Task: estimate the DFT-r2SCAN result for orthorhombic PtNiS2 (Pmna).
Answer: average volume per atom 17 Å³/atom

Task: estimate the DFT-r2SCAN result for trigonal Zn2Rh3Si (P-3m1).
Answer: average volume per atom 13 Å³/atom

Q: What does DFT-HSE06 give for trigonal GaSiCN (P3m1)?
A: The average volume per atom is 11 Å³/atom.

Task: estimate the DFT-r2SCAN result for NdMnB4 (Pbam).
Answer: average volume per atom 10 Å³/atom

Task: estimate the r2SCAN+rVV10 result for trigonal Ru5Ti5Sb (P3m1).
Answer: average volume per atom 16 Å³/atom

Task: estimate the r2SCAN+rVV10 result for Cu2Se (P4212).
Answer: average volume per atom 18 Å³/atom
In the lab, Cu2Se (F-43m) shows a volume of 16.60 Å³/atom (diffraction).

Q: What does DFT-r2SCAN give for Ta5W4B2 (Pmmn)?
A: The average volume per atom is 15 Å³/atom.

Q: What does DFT-HSE06 give for Ag2Ti4O9 (P-3c1)?
A: The average volume per atom is 11 Å³/atom.